Calculated properties

cubic CdGa4MgO8 (No. 216), (001) biaxial strain, ε = -1% by GGA-PBEsol => mean atomic volume 10.9 Å^3/atom
rhombohedral Au3LiO2 (No. 166) by GGA-PBEsol => mean atomic volume 15.8 Å^3/atom
hexagonal HfReS2Se2 (No. 187), cell parameters taken from MoReS2Se2 by PBE+D3(BJ) => net spin moment 0.08 μB/atom
cubic Br3RbSn (No. 221) by GGA-PBE => unit-cell edge length a 5.879 Å, volumetric mass density 3.627 g/cm³, average nearest-neighbor distance 3.183 Å, min. Rb–1NN distance 4.157 Å, distance from rubidium to the furthest atom in its first coordination sphere 4.157 Å
SSn2Te, free-standing 2D crystal, both in-plane lattice constants changed by +2% by LAK => valence band maximum below the vacuum level 4.33 eV
rock-salt AgCl (Fm-3m), +4.5% shear strain between [001] and [110] by GGA-PBEsol => average nearest-neighbor distance 2.723 Å, min. Ag–1NN distance 2.723 Å, distance from silver to the furthest atom in its first coordination sphere 2.723 Å
cubic AsLa (No. 216) by MACE-MPA-0 (machine-learned potential) => mean atomic volume 39.5 Å^3/atom; vs measured: AsLa (Fm-3m): volume 29.09 Å³/atom (diffraction)
Ag3AsSe3 (R3c), -1% biaxial strain in the (0001) plane by GGA-PBE => conduction-band effective mass 0.37 m_0
rhombohedral Al2HfO6Sr (No. 155), under an applied pressure of 4 GPa by LDA => conduction-band effective mass 0.76 m_0
TiHI (P63/mmc) by GGA-PBEsol => net spin moment 0.67 μB/atom
tetragonal KLaO6Ti2 (No. 123), (001) biaxial strain, ε = -0.8% by AM05 => computed energy band gap 1.79 eV
Ge3Si3N8 (Pm), -3% biaxial strain in the (001) plane by GGA-PBE => distance from silicon to the furthest atom in its first coordination sphere 1.761 Å, lattice strain Δd/d_0 of the (001) planes 2.312 %